Computed values

CdAl2S4 in R-3m was studied in evGW0@r²SCAN, where its computed VBM–CBM gap equals 2.93 eV. Experimentally, CdAl2S4 (tetragonal, I-4) has a band gap of 4.2 eV (approximate).

orthorhombic ordered Al₁.₅Ga₀.₅CO in Fmm2 (-0.8% strain applied along the [010] axis) was studied in LDA, where its cell volume per atom equals 11.1 A^3/atom.

monoclinic TlHfS₂Cl in P2₁/m (+1.5% strain applied along the [010] axis) was studied in GW (G0W0 from HSE06), where its computed VBM–CBM gap equals 2.73 eV.

Within r²SCAN+D3(BJ)-ATM, AgCd in P4/mmm is found to have a resistivity–mean free path product in the basal plane of 8.814 10⁻¹⁶ Ω m² and a c-axis resistivity scaling figure of merit (ρ0λ) of 8.938 10⁻¹⁶ Ω m².

Within r²SCAN, HgGa4P4Se in R3m (-0.75% biaxial strain in the (0001) plane) is found to have a computed lowest direct bandgap of 1.186 eV.

Within rVV10, AlB2-type ScB2 in P6/mmm (+3% uniaxial strain along [0001]) is found to have a lowest optical-branch frequency at the BZ center (negative for an imaginary mode) of 382.6 cm⁻¹.

ZrSnS3Te in P3m1 was studied in r²SCAN (remark: doubtful: it includes the strain energy of another functional's geometry), where its heat of formation equals -0.95 eV per atom.

GaB2N2P in I-4m2 (+1.2% biaxial strain in the (001) plane) was studied in PBEsol+D3, where its strain energy Es equals 3.067 meV atom⁻¹ and its direction-averaged in-plane stress σip (positive for tension) equals 4.617 GPa.

SrPbCu2P2 in P-3m1 (on the lattice of SrPbCu2As2) was studied in PET-OMat-S (machine-learned potential) (remark: without LO-TO splitting), where its highest-frequency Γ mode without LO–TO splitting equals 199 cm⁻¹.

tetragonal CsLiHgS₂ in I-4m2 was studied in PBEsol, where its incompressibility equals 28 GPa.

hexagonal MgScCu₂ in P6₃/mmc (with the lattice vectors of MgLaCu₂) was studied in PBEsol, where its density of states N(E) averaged over approximately EF ± 0.2 eV equals 0.864 states/eV per atom.

tetragonal MgIn₂GeN₄ in I-42m ((100) in-plane biaxial strain of -0.5%) was studied in RS-DDH, where its computed lowest direct bandgap equals 2.099 eV.

rhombohedral In₃AlP₃Bi in R3m was studied in r²SCAN, where its heat of formation equals -0.28 eV per atom.

MoCr7 in I4/mmm (+2% biaxial strain in the (001) plane) was studied in HSE06, where its density of states N(E) averaged over approximately EF ± 0.2 eV equals 0.358 states/eV per atom, its strain energy Es equals 18.42 meV atom⁻¹ and its direction-averaged in-plane stress σip (positive for tension) equals 12.07 GPa.

Within PBEsol+SOC, MnCo3Ga4 in P4/mmm (+3% uniaxial strain along [001]) is found to have a density of states N(E) averaged over approximately EF ± 0.2 eV of 0.531 states/eV per atom, a highest spin moment of any atom of 2.609 μB and a largest absolute orbital contribution to an atom's magnetic moment of 0.026 μB.

Within rVV10, MoSe2 in P63mc (remark: without LO-TO splitting) is found to have a highest-frequency Γ mode without LO–TO splitting of 280 cm⁻¹. When MoSe2 (bilayer, P63/mmc) is measured, the highest zone-centre phonon is 354 cm⁻¹ (few layers, 2 layers, 4 K, near-resonant Raman).